Simulation summary

r2SCAN run on anatase HfO2 (I41/amd) finished: modulus of rigidity (G) = 49 GPa, Young's modulus = 136 GPa; vs measured: HfO2 (P21/c): shear modulus 109.2 GPa (powder, sonic resonance at room temperature), Young's modulus 283.6 GPa (powder, sonic resonance at room temperature)
r²SCAN+rVV10 run on Li4GeTeSe3 (Pmn21) finished: modulus of rigidity (G) = 13 GPa, Young's modulus = 32 GPa
r2SCAN run on Ni2BeSi (Pmn21) finished: modulus of rigidity (G) = 74 GPa, Young's modulus = 199 GPa
PBEsol run on Nb6O (Fddd) finished: modulus of rigidity (G) = 68 GPa, Young's modulus = 185 GPa
r2SCAN run on ZnAl12 (R-3) finished: modulus of rigidity (G) = 41 GPa, Young's modulus = 108 GPa
r2SCAN run on NiPtSi (Pnma) finished: modulus of rigidity (G) = 63 GPa, Young's modulus = 173 GPa
r2SCAN run on BaSb2 (P21/m) finished: modulus of rigidity (G) = 16 GPa, Young's modulus = 41 GPa
r2SCAN run on ordered Ba0.1Ca0.9Ir2 (R-3m) finished: modulus of rigidity (G) = 70 GPa, Young's modulus = 184 GPa
r2SCAN run on CoNiAs2 (Pmma) finished: modulus of rigidity (G) = 68 GPa, Young's modulus = 175 GPa
r²SCAN+rVV10 run on Zn2AsBr (I-42d) finished: modulus of rigidity (G) = 17 GPa, Young's modulus = 45 GPa
r2SCAN run on CoTi2S4 (P-3m1) finished: modulus of rigidity (G) = 44 GPa, Young's modulus = 110 GPa
r²SCAN+rVV10 run on MoGaAl (Cmcm) finished: modulus of rigidity (G) = 105 GPa, Young's modulus = 260 GPa
r²SCAN+U run on Mn11Sb2O14 (R-3m) finished: modulus of rigidity (G) = 28 GPa, Young's modulus = 69 GPa
r2SCAN run on Hf9C4N6 (C2/c) finished: modulus of rigidity (G) = 184 GPa, Young's modulus = 441 GPa
r²SCAN+U run on K2FeGeSi2O9 (P-1) finished: modulus of rigidity (G) = 49 GPa, Young's modulus = 124 GPa
r²SCAN+rVV10 run on Rb4CaCl6 (R-3c) finished: modulus of rigidity (G) = 11 GPa, Young's modulus = 27 GPa
r2SCAN run on CsHf5Zr4N10 (R-3m) finished: modulus of rigidity (G) = 131 GPa, Young's modulus = 325 GPa
r2SCAN run on W3B2 (P4/mbm) finished: modulus of rigidity (G) = 196 GPa, Young's modulus = 495 GPa
r2SCAN run on Zr3PS4 (P63/mmc) finished: modulus of rigidity (G) = 21 GPa, Young's modulus = 51 GPa
r2SCAN run on half-Heusler HfPtGe finished: modulus of rigidity (G) = 67.9 GPa, Young's modulus = 179 GPa
r2SCAN run on YZr2VO8 (I-4) finished: modulus of rigidity (G) = 47 GPa, Young's modulus = 130 GPa
r2SCAN run on Ni2GeTe (P3m1) finished: modulus of rigidity (G) = 22 GPa, Young's modulus = 57 GPa
r2SCAN run on Mo26Au (Im-3m) finished: modulus of rigidity (G) = 113 GPa, Young's modulus = 298 GPa
r2SCAN run on V4B3N (Cmcm) finished: modulus of rigidity (G) = 235 GPa, Young's modulus = 549 GPa
r²SCAN+rVV10 run on BaSrSn2S4 (Pc) finished: modulus of rigidity (G) = 18 GPa, Young's modulus = 45 GPa
r2SCAN run on Ruddlesden–Popper SrDy2Al2O7 finished: modulus of rigidity (G) = 121 GPa, Young's modulus = 299 GPa; vs measured: shear modulus 109 GPa (polycrystal, sound velocity)
r²SCAN+rVV10 run on Ca2TeSe (P63/mmc) finished: modulus of rigidity (G) = 31 GPa, Young's modulus = 77 GPa
r2SCAN run on Ca2GaPN4 (I-4) finished: modulus of rigidity (G) = 65 GPa, Young's modulus = 168 GPa
r²SCAN+rVV10 run on Li2CdSnTe4 (I-42m) finished: modulus of rigidity (G) = 11 GPa, Young's modulus = 29 GPa
r²SCAN+rVV10 run on Mg12AsTe10Br (P-42m) finished: modulus of rigidity (G) = 13 GPa, Young's modulus = 34 GPa
r²SCAN+D4 run on W6PoSe6S5 (P31m) finished: modulus of rigidity (G) = 35 GPa, Young's modulus = 85 GPa
r2SCAN run on YZrGa4 (I-4m2) finished: modulus of rigidity (G) = 56 GPa, Young's modulus = 138 GPa